Computed values

Compound & Space group & System & measured & Functional & Remark & Mean atomic volume [Å³/atom] \\
\hline
CaZrN₂ & R3̄m & - & - & PBEsol & - & 13.0 \\
Sc2In3YSb6 & P3m1 & - & - & MACE-MPA-0 (machine-learned potential) & - & 28.0 \\
U₂Cu₂In & P4/mbm & - & - & MACE-MPA-0 (machine-learned potential) & not the ground state & 20.4 \\
SiGe & P4̄m2 & (100) plane strained biaxially by +0.5% & - & Tersoff (force field) & - & 21.4 \\
CrPt5 & Cmmm & - & - & PET-OMat-S (machine-learned potential) & - & 15.1 \\
WRuIr₂O₈ & Cmm2 & - & - & PBEsol & - & 10.8 \\
CoNi₅ & Cmmm & - & - & PET-OMat-S (machine-learned potential) & - & 10.8 \\
InGa₅Te₃Se₃ & Cm & (001) plane strained biaxially by +1% & - & PET-OMat-S+D3(BJ) (machine-learned potential) & - & 28.4 \\
CaBaTi2O6 & P4mm & - & - & r2SCAN & - & 12.2 \\
C₁₀H₆As₄Te₄ & Fmmm & - & - & r²SCAN+D3(BJ)-ATM & - & 19.6 \\
Ca₂SbI & P3m1 & - & - & SCAN & - & 39.0 \\
CdIn₇ & Fm3̄m & - & - & MACE-MPA-0 (machine-learned potential) & - & 26.7 \\
RuAgCu₂ & P2/m & (001) plane strained biaxially by +1.2% & - & OFR2 & - & 13.6 \\
TaVGe & Imma & uniaxial strain ε = -1.6% along [100] & - & PBEsol & - & 14.6 \\
ScPd₆Sb & P4/mmm & (100) plane strained biaxially by +1.2% & - & r2SCAN & - & 16.2 \\
CGe13Si2 & P3m1 & +1% biaxial strain in the (0001) plane & - & PET-MAD-S 1.6 (machine-learned potential) & - & 21.5 \\
Sb₃S₄ & C2/m & - & - & vdW-DF-cx & - & 23.6 \\
NbWSe₂Te₂ & P3m1 & (0001) plane strained biaxially by +1% & - & r²SCAN+rVV10 & - & 24.4 \\
Hf₃Cr₂C₂N₃ & I4mm & - & - & PBEsol & - & 10.7 \\
hexagonal diamond Si & P63/mmc & - & Si (Fd-3m): volume 20.02 Å³/atom (diffraction) & Tersoff (force field) & - & 20.0 \\
Ce₂GaAl₄Si & Amm2 & - & - & MS-B86bl & - & 19.7 \\
CoIn2Ni2 & I4mm & - & - & PBEsol & - & 14.0 \\
Ba₄Pt₂AuZn & P6̄m2 & - & - & vdW-DF3-opt1 & - & 37.0 \\
MoPt3 & Pmmn & - & - & HSE06 & - & 15.0 \\